DFT results

[PBEsol] HgGeSb2 (R3m): cell volume per atom = 31.6 Å3/atom
[PBEsol] ordered NbGa0.75Al0.25 (Pmmm): cell volume per atom = 16.1 Å3/atom
[PBE] ZnSiN2 (P3m1), +0.75% biaxial strain in the (0001) plane: cell volume per atom = 10.9 Å3/atom
[r2SCAN] YN (P63/mmc): cell volume per atom = 17.1 Å3/atom; vs experiment: YN (Fm-3m): volume 14.65 Å³/atom (diffraction)
[r2SCAN] ordered Sn0.625Ge0.375 (Cm), ordering with Cm symmetry, 62% of pairs unlike: cell volume per atom = 30.4 Å3/atom
[PBE] hcp Cu (P63/mmc): cell volume per atom = 12.0 Å3/atom; vs experiment: Cu (Fm-3m): volume 11.49 Å³/atom (180 K, diffraction)
[SevenNet-l3i5 (machine-learned potential)] B2 RhMg: cell volume per atom = 15.3 Å3/atom; vs experiment: volume 14.88 Å³/atom (diffraction)
[PBEsol] WZr3Si2Ge2 (Pm): cell volume per atom = 16.9 Å3/atom
[rev-vdW-DF2] orthorhombic GeS (Pnma): cell volume per atom = 20.8 Å3/atom; vs experiment: volume 20.48 Å³/atom (diffraction)
[PBE] CoPd2Fe (P4/mmm): cell volume per atom = 13.6 Å3/atom
[PET-OMat-S (machine-learned potential)] MgFeAu (Amm2), at p = 5 GPa: cell volume per atom = 15.3 Å3/atom
[PBEsol] ordered Sn0.3125Ge0.6875 (P3m1): cell volume per atom = 26.3 Å3/atom